Simulation summary

orthorhombic tridymite (SiO2) (C222_1) by DFT-PBE => unit-cell parameter a 5.045 angstrom, lattice constant b 8.924 angstrom, cell parameter along the c axis 8.379 angstrom [experimental value: a = 5.034, b = 8.755, c = 8.212 Å (diffraction, on the paper's own axes)]
Hf4S2Se3Te3 (P3m1), Bi_Se center (site 1 of 3), 1 in 9 by PBE+D3(BJ) => unit-cell parameter a 3.742 angstrom, cell parameter along the c axis 24.97 angstrom, ⟨d⟩ from the doped site to its 3 NNs 2.928 angstrom, relative variation of the volume per atom 0.217 %